First-principles data

## V2O5 (P-1), -1% uniaxial strain along [100]
PET-OMat-S+D3(BJ) (machine-learned potential) results
remark: without LO-TO splitting
highest-frequency Γ mode without LO–TO splitting: 973 cm^-1
experiment: unstrained V2O5 (layered V2O5 (PDF 41-1426), Pmmn): highest zone-centre phonon = 996 cm⁻¹ (powder, operando Raman spectroscopy)